First-principles data

Sr3(BO3)2 (R-3c) by r²SCAN+rVV10 => cell volume per atom 13 Å^3/atom [observed: volume 13.48 Å³/atom (diffraction)]
Ca3LaMnBi5 (C2/m) by r²SCAN => cell volume per atom 32 Å^3/atom
SnNbO3 (P-1) by r²SCAN+rVV10 => cell volume per atom 16 Å^3/atom
Y2BiO5 (P-1) by r²SCAN+rVV10 => cell volume per atom 14 Å^3/atom